First-principles data

crystal	symmetry	system	functional	remark	result	expt.
Al4Se3S2	C2/m	-	HSE	-	formation energy -0.8 eV/atom	-
La2PdZnAs2O2	P-4m2	under biaxial strain of +0.8% in the (110) plane	r²SCAN	-	lattice constant a 4.111 Å; lattice constant c 8.982 Å; density 6.910 g/cm³; mean distance to the nearest neighbour 2.465 Å; shortest distance from As to its first shell of neighbours 2.543 Å; longest distance from As to its first shell of neighbours 2.543 Å	-
ordered Mg0.8Zn0.2O	C2/m	-	PET-MAD-S 1.6 (machine-learned potential)	-	shear modulus (Hill average) 120.4 GPa; Young's modulus (Hill average) 289.5 GPa; Poisson's ratio (Hill average) 0.202; longitudinal speed of sound in a polycrystal 8.657 km/s; transverse speed of sound in a polycrystal 5.288 km/s; elastic Debye temperature 825.0 K	-
SrAgO2	C2/m	-	SOGGA11-X	-	calculated band gap 3.3 eV	-
ordered ZnS0.2Te0.8	Imm2	-	r²SCAN	-	lattice constant a 4.228 Å; lattice constant b 21.16 Å; lattice constant c 5.939 Å; density 5.433 g/cm³; mean distance to the nearest neighbour 2.526 Å	-
SrBaNH	R3m	-	HSE	-	volume 22 Å³/atom	-
CsKAgSb	P2_1/m	-3.6% biaxial strain in (001), no Poisson relaxation	DD-r2SCANH	-	calculated smallest direct gap 2.043 eV	-
ordered Cd0.4Zn0.6	P-3m1	-	WC	-	calculated band gap 0.0 eV	-
Ti5NbAl2C4	P3m1	-	LDA	-	density of states within about 0.4 eV of the Fermi level 0.346 states/eV per atom	-
r-BN	-	-	LDA	-	calculated smallest direct gap 4.617 eV	BN (hexagonal (layered), P63/mmc): smallest direct gap = 6.42 eV (film, 300 K, photocurrent excitation spectroscopy)
ordered Mg0.25Cd0.25Hg0.5S	Pm	-	GGA-PBEsol	-	hole mass (harmonic mean over directions) 0.272 m_e; shear modulus (Hill average) 16.38 GPa; Young's modulus (Hill average) 44.99 GPa; highest zone-centre vibration of the computed cell 336.4 cm⁻¹; energy of mixing from MgHgS2 and CdHgS2 in the Pmc21 structure 1.581 meV/atom; Poisson's ratio (Hill average) 0.373	-
NbSiAs	P4/nmm	under biaxial strain of -2% in the (110) plane	r²SCAN	-	lattice constant a 3.482 Å; lattice constant c 7.764 Å; density 6.914 g/cm³; mean distance to the nearest neighbour 2.566 Å; shortest distance from Nb to its first shell of neighbours 2.635 Å; longest distance from Nb to its first shell of neighbours 2.775 Å	unstrained NbSiAs (P4/nmm): a = 3.491, c = 7.899 Å
Cu2HgSnSTe3	Cm	-	HSEsol	doubtful	calculated smallest direct gap 0.451 eV	-
CaWO4	P2/c	-	r²SCAN	-	density 6.266 g/cm³; mean distance to the nearest neighbour 1.907 Å; lattice constant a 5.161 Å; lattice constant b 5.715 Å; lattice constant c 5.189 Å; β of the conventional cell 94.26 °	CaWO4 (I41/a): density = 6.06 g/cm³ (phosphor)
TiNi2Si	Fm-3m	-	MACE-MPA-0 (machine-learned potential)	-	volume 12 Å³/atom	-
TaNiSi	F-43m	at 10 GPa	MACE-MPA-0 (machine-learned potential)	without LO-TO splitting	highest zone-center phonon 337 cm-1	-
WMo2Se2Te4	P3m1	-	rVV10	without LO-TO splitting	highest zone-center phonon 277 cm-1	-
Ag4Sn	I4/m	-	r²SCAN	-	formation energy 0.0 eV/atom	-
MoS3	Imma	-	r²SCAN	-	lowest optical phonon at the zone centre (negative if imaginary) -171.6 cm⁻¹	-
NbRh3	Pm-3m	-3% biaxial strain in the (110) plane	HSE12	without LO-TO splitting	highest zone-center phonon 286 cm-1	-
Ga2AlPAs2	Cm	-	LDA	-	volume 21 Å³/atom	-
Zr2Ag3	I4/mmm	-	r2SCAN+D3(BJ)-ATM	-	calculated band gap 0.0 eV	-
Ti6Cu2RuZn3	Cmmm	-	PET-OMat-S (machine-learned potential)	-	formation energy -0.2 eV/atom	-
Cs2PdSe2	Immm	-	GGA-PBEsol	-	formation energy -0.9 eV/atom	-
SrAl2O4	P2_1/m	-	SevenNet-0 (machine-learned potential)	-	formation energy -3.0 eV/atom	SrAl2O4 (SOL-A): formation enthalpy = -559.4 kcal/mol (298 K)
NbAg2Cu	P4/mmm	-	HSE	-	magnetic moment 0.8 μB/atom	-
ordered Ba0.5Sr0.5FeRhP2	C222	-	SevenNet-0 (machine-learned potential)	-	formation energy -0.9 eV/atom	-
BiTaS4	I4_1/a	-	r²SCAN	-	calculated band gap 1.2 eV	-
Mg2SeTe	P4/mmm	-	LDA	-	calculated smallest direct gap 0.872 eV	-
Ti3WC4	R-3m	-	r²SCAN	-	density of states within about 0.2 eV of the Fermi level 0.247 states/eV per atom	-
SeO2	Pmc2_1	+2% uniaxial deformation along [010]	r2SCAN+D3(BJ)	-	energy relative to the unstrained cell 0.571 meV/atom; uniaxial stress, positive in tension 0.642 GPa	-
Li3SbSe2S2	Fmm2	-	r²SCAN	-	formation energy -1.0 eV/atom	-